We ran DFT-PBE on Co$_3$Li$_4$MoP$_4$ (Amm2) and found that its DOS near E$_F$ (about ±0.4 eV) is 0.422 states/eV per atom. When Ni$_5$Pd (P$\bar{3}$m1) is calculated with DFT-PBE, the DOS near E$_F$ (about ±0.4 eV) is 1.607 states/eV per atom, the near-E$_F$ spin polarization is -68.76 % and the highest spin magnetic moment among all atomic sites is 0.738 μB. We ran DFT-r2SCAN on La$_2$O$_3$ (Pbcn) (remark: doubtful) and found that its hole conductivity effective mass (directional harmonic mean) is 1.873 m_0. When CGePbSi (R3m) (at 8 gigapascals) is calculated with DFT-r2SCAN, the DOS near E$_F$ (about ±0.2 eV) is 0.314 states/eV per atom and the average v$_F$ is 10.52 10⁵ m/s. We ran EAM (force field) on Fe3PdNi2 (C2/m) (+2% biaxial strain in the (001) plane, other dimensions held) and found that its strain energy per atom is 9.726 meV atom⁻¹ and its mean in-plane stress σ$_∥$ (positive = tensile) is 6.141 GPa. When Sr3CaNb2O9 (P-3m1) is calculated with MACE-MPA-0+D3(BJ) (machine-learned potential) (remark: without LO-TO splitting), the maximum zone-center phonon frequency (no LO-TO splitting) is 846 cm⁻¹. We ran DFT-PBE on a nanosheet of HfSe$_8$Sn$_2$Zr (uniaxial strain ε$_{yy}$ = +1.2%, y in-plane and ⊥ shortest lattice vector) and found that its calculated energy gap is 0.00 eV. We ran DFT-PBEsol on Ba$_2$O$_6$SnZr (P4/mmm) (uniaxially strained by +3% along [001], zero transverse strain) (remark: without LO-TO splitting) and found that its maximum zone-center phonon frequency (no LO-TO splitting) is 621 cm⁻¹. When a nanosheet of Te$_2$W (under an in-plane biaxial strain of -1.5%) is calculated with HSE06@PBE (remark: doubtful: the step to a band edge, which was taken from another method's bands, may not hold here), the E$_{vac}$ − E$_{VBM}$ is 4.79 eV. When BiClTe (P6$_3$mc) (uniaxially strained by +1.5% along [0001], zero transverse strain) is calculated with rVV10, the lowest Γ-point phonon frequency excluding acoustic modes (imaginary reported as negative) is 18.96 cm⁻¹. We ran DFT-PBE on Mg$_6$S$_7$Zn (R$\bar{3}$m) (uniaxial strain ∥ [0001]: +1.5%) and found that its average volume per atom is 17.8 A^3/atom. We ran PBE0 on Ag$_3$Cl$_4$F$_2$Sc (I4/mmm) (cell parameters taken from Na$_3$ScF$_2$Cl$_4$) and found that its calculated energy gap is 4.97 eV. We ran DFT-r2SCAN on Al$_2$Ga (P$\bar{3}$m1) and found that its average volume per atom is 16.4 A^3/atom. We ran DFT-r2SCAN on Cr3Si-type Mo$_3$Os and found that its average volume per atom is 15.3 A^3/atom. As measured, it has a volume of 15.33 Å³/atom (diffraction). We ran MS2 on alpha-Bi$_2$O$_3$ and found that its calculated energy gap is 2.34 eV. Experiment gives it a band gap of 2.85 eV (α, monoclinic). When C$_{12}$CdLi (P6/mmm) is calculated with DFT-r2SCAN (remark: doubtful: it relaxed to a cell whose proportions differ from the given one's by over 8%), the formation energy is -0.05 eV atom⁻¹. When AgBiLi$_6$O$_6$ (R$\bar{3}$m) is calculated with DFT-PBE, the formation energy is -1.49 eV atom⁻¹. When Sc2InAl2N5 (R3m) (R3m order with 25% unlike pairs) is calculated with vdW-DF-cx, the calculated energy gap is 1.23 eV. We ran DFT-PBE on PbCaTi2O6 (I-42m) and found that its calculated smallest valence-to-conduction band gap at the same k-point is 1.869 eV. We ran LAK on AuCl$_6$K$_2$Y (Fm$\bar{3}$m) (cell parameters taken from K$_2$AuSbCl$_6$) and found that its hole conductivity effective mass (directional harmonic mean) is 0.922 m_0. We ran DFT (LDA) on NbSi$_2$Ti (Pmmm) and found that its lowest Γ-point phonon frequency excluding acoustic modes (imaginary reported as negative) is -73.10 cm⁻¹. When CoPt2Al2 (Imm2) is calculated with DFT-r2SCAN, the calculated energy gap is 0.00 eV. We ran EAM (force field) on Ti2PdAg (Pmm2) and found that its lowest Γ-point phonon frequency excluding acoustic modes (imaginary reported as negative) is 72.46 cm⁻¹. We ran DFT-PBEsol on In2Cu (Fm-3m) (at 20 GPa, started as I4/mmm) and found that its DOS near E$_F$ (about ±0.2 eV) is 0.262 states/eV per atom, its average v$_F$ is 13.43 10⁵ m/s and its enthalpy relative to the Fm$\bar{3}$m phase is 0.00 meV atom⁻¹. We ran DFT-r2SCAN on B1 FeO and found that its DOS near E$_F$ (about ±0.2 eV) is 0.588 states/eV per atom, its average v$_F$ is 3.261 10⁵ m/s, its near-E$_F$ spin polarization is -99.97 % and its highest spin magnetic moment among all atomic sites is 3.676 μB. When it is measured, the ordered moment is 4.03 μB (for Fe, for the composition Fe₀.₉₉O, at 8 K, by neutron diffraction, on a powder). We ran DFT (LDA) on AlAs$_4$Sc$_2$Y (Pmmm) (at 5 gigapascals) and found that its calculated energy gap is 0.00 eV. When AgInO$_6$Si$_2$ (I$\bar{4}$2m) (at 8 gigapascals) is calculated with DFT-r2SCAN, the calculated smallest valence-to-conduction band gap at the same k-point is 1.914 eV. When Cd$_2$Te$_3$Zn (I$\bar{4}$m2) (uniaxial strain ∥ [001]: -3%) is calculated with DFT-r2SCAN, the strain energy per atom is 2.804 meV atom⁻¹ and the σ$_{uniaxial}$ (tensile > 0) is -0.842 GPa. We ran RPBE on wurtzite GaSb and found that its average volume per atom is 31.5 A^3/atom. We ran DFT-PBEsol on AgCa$_2$Pb (Amm2) (cell parameters taken from Ca$_2$AgSn) and found that its DOS near E$_F$ (about ±0.2 eV) is 0.478 states/eV per atom and its average v$_F$ is 4.329 10⁵ m/s. We ran GLLB-SC on HfSiC2 (P3m1) and found that its m$_e$* is 0.69 m_0. We ran DFT-PBE on trigonal LaCeCu₂Sn₂ (P-3m1) (+1.5% biaxial strain in the (11-20) plane) and found that its average volume per atom is 24.9 A^3/atom.